Simulation summary

1. Hf3Zr3N4O6 (space group Cm): MACE-MPA-0 (machine-learned potential) lowest optical phonon at the zone centre (negative if imaginary) 90.74 cm⁻¹
2. Al3Nb3C4 (space group P3m1): DFT-r2SCAN calculated band gap 0.00 eV
3. NbW2 (space group I4/mmm): DFT-PBE volume 16.7 Å³/atom
4. Ge2SiN4 (space group Cc), -3% [010] uniaxial strain, lateral dimensions fixed: DFT-r2SCAN static permittivity 10.3
5. Ba2ZnTeO6 (space group Fm-3m), +2% biaxial strain in (001), no Poisson relaxation: DFT-PBE calculated band gap 0.00 eV; vs expt.: unstrained Ba2ZnTeO6 (12-layer polytype, R-3m): band gap = 3.52 eV (powder, UV-visible absorption)
6. Sn3Ge4Si3 (space group Cm), -1.6% biaxial strain in the (100) plane: PET-MAD-S 1.6 (machine-learned potential) volume 25.0 Å³/atom
7. TiTaMoSi6 (space group P2): PET-MAD-S 1.6 (machine-learned potential) energy of formation -0.47 eV/atom
8. AuPdSn2 (space group P-3m1): DFT (LDA) (remark: doubtful: it includes the strain energy of another functional's geometry) energy of formation -0.36 eV/atom
9. ZnNiPCl (space group I-4m2): MACE-MPA-0 (machine-learned potential) bulk modulus 75 GPa
10. Pb3ZnS4 (space group R-3m), 6 GPa: PBE+D3(BJ) volume 21.6 Å³/atom
11. In3PAsSb (space group P3m1), +3% shear, axes [1-100] and [0001]: DFT (LDA) energy relative to the unstrained cell 1.790 meV/atom, shear stress 0.668 GPa
12. Rb2Cr2Ni2O7 (space group P-31m): PBE+U largest spin moment on one atom 1.980 μB